Task: estimate the r2SCAN result for Ti2CAl MAX phase (P63/mmc).
Answer: density of states within about 0.2 eV of the Fermi level 0.333 states/eV per atom

Q: What does HSE06 give for trigonal MgGeN2 (P3m1) (+3% biaxial strain in the (0001) plane)?
A: The calculated smallest direct gap is 1.032 eV.
In the lab, MgGeN2 (Pna21) shows a band gap of 4.28 eV (film, optical transmittance).

Q: What does PBEsol give for NbTaAl2 (I4/mmm) (remark: doubtful: the cell is unstable against strain in DFT)?
A: The elastic constant C11 is 178.1 GPa, the elastic constant C12 is 201.2 GPa, the elastic constant C13 is 114.7 GPa, the elastic constant C33 is 227.8 GPa and the elastic constant C44 is 113.2 GPa.

Task: estimate the WC result for epsilon-HfH2.
Answer: density of states within about 0.4 eV of the Fermi level 0.184 states/eV per atom

Q: What does SevenNet-0 (machine-learned potential) give for hexagonal NbMoSiC (P-6m2)?
A: The elastic constant C44 is 89.05 GPa, the Poisson's ratio (Hill average) is 0.389, the longitudinal speed of sound in a polycrystal is 6.628 km/s, the transverse speed of sound in a polycrystal is 2.830 km/s and the elastic Debye temperature is 399.4 K.

Q: What does LDA give for HfZr3N4 (P-6m2)?
A: The energy of formation is -2.15 eV/atom.

Task: estimate the HSE06@PBE result for zinc-blende AlP.
Answer: calculated band gap 2.31 eV
In experiments on it, the band gap is 2.41 eV (adamantine, 300 K).

Q: What does vdW-DF-C09 give for trigonal PbAg2S2 (P-3m1)?
A: The volume is 21.5 Å³/atom.